compound; symmetry; case; method; remark; result; experiment
Sc2GaN3; C2/c; -; GGA-PBE; -; energy relative to the Immm order 2.727 meV/atom; -
Ca4BiAs; I4mm; -; PBE+D3; -; bulk modulus 35 GPa; -
tetragonal TiH2; -; -; SevenNet-l3i5 (machine-learned potential); -; "elastic constant C44 44.63 GPa; Poisson's ratio (Hill average) 0.416; longitudinal speed of sound in a polycrystal 7.163 km/s; transverse speed of sound in a polycrystal 2.713 km/s; elastic Debye temperature 475.1 K"; -
cubic Li2AuGe; F-43m; at 3 GPa; GGA-PBEsol; -; volume 14.0 Å³/atom; Li2AuGe (F-43m) at ambient pressure: volume = 14.68 Å³/atom (diffraction)
monoclinic PbSi3C3Sn; Cm; -; rSCAN; doubtful: it includes the strain energy of another functional's geometry; formation energy 0.58 eV/atom; -
hexagonal MnSe; P6_3/mmc; -; GGA-PBEsol; -; largest spin moment on one atom 3.847 μB; -
orthorhombic PdHg2Zn; Pmm2; -1.5% biaxial strain in the (001) plane; GGA-PBEsol; -; "lattice constant a 3.040 Å; lattice constant b 4.425 Å; lattice constant c 5.156 Å; density 13.72 g/cm³; mean distance to the nearest neighbour 2.756 Å; shortest distance from Hg to its first shell of neighbours 2.830 Å"; -
monoclinic Sr4ScNbSe8; C2/m; at 4 GPa; GGA-PBE; -; volume 27.1 Å³/atom; -
cubic TiCrC2; Fd-3m; -; SevenNet-0 (machine-learned potential); -; "transverse speed of sound in a polycrystal 4.349 km/s; elastic Debye temperature 692.2 K"; -
monoclinic LaScSi2O7; C2; +2.4% biaxial strain in the (010) plane; r²SCAN; -; "lattice constant a 7.108 Å; lattice constant b 8.591 Å; lattice constant c 4.788 Å; density 4.064 g/cm³; mean distance to the nearest neighbour 1.745 Å; shortest distance from O to its first shell of neighbours 1.623 Å"; -
monoclinic TiSiO4; C2; +2% biaxial strain in the (010) plane; MACE-MPA-0 (machine-learned potential); -; volume 16.5 Å³/atom; -
orthorhombic SiSSe; I2_12_12_1; -; GGA-PBE; -; formation energy -0.52 eV/atom; -
hexagonal TaWCo6; P-6m2; -; GGA-PBE; -; density of states within about 0.2 eV of the Fermi level 0.924 states/eV per atom; -
trigonal ordered Cd0.5Zn0.5O; P3m1; -2% biaxial strain in the (0001) plane; GGA-PBEsol; -; calculated band gap 0.00 eV; -
rhombohedral AlB4N4P; R3m; -; LDA; -; density of states within about 0.2 eV of the Fermi level 0.051 states/eV per atom; -
MoSeTe; -; sheet; GGA-PBEsol; -; "lattice constant a 3.380 Å; mean distance to the nearest neighbour 2.586 Å; height between the outermost atoms 3.474 Å; shortest distance from Se to its first shell of neighbours 2.531 Å; longest distance from Se to its first shell of neighbours 2.531 Å"; -
orthorhombic NiMn; Amm2; at 15 GPa; GGA-PBE; -; volume 10.8 Å³/atom; NiMn (P4/mmm) at ambient pressure: volume = 11.89 Å³/atom (diffraction)
rhombohedral Li2TaNbO6; R-3; +2.4% biaxial strain in the (0001) plane; LDA; -; calculated smallest direct gap 2.841 eV; -
rhombohedral AuNiSeTe; R3m; at 12 GPa; GGA-PBEsol; doubtful; lattice constant c 19.28 Å; -
VW2N3; R32; R32 order with 42% unlike pairs; PET-OMAD-S (machine-learned potential); -; formation energy -0.74 eV/atom; -
Ga6Te3Se2S; -; atomically thin sheet, +6% uniaxial strain along a shortest lattice vector, other dimensions held; PBE0; -; calculated band gap 2.22 eV; -
BiTaBr8; P2/m; -; PBE+D3(BJ); doubtful; hole mass (harmonic mean over directions) 0.890 m_e; -
orthorhombic SnAsGe2; Pmm2; -; MS2; -; calculated band gap 0.00 eV; -
hexagonal CuIn2SnO6; P-6m2; at 20 GPa; PET-OMat-S (machine-learned potential); -; volume 11.6 Å³/atom; -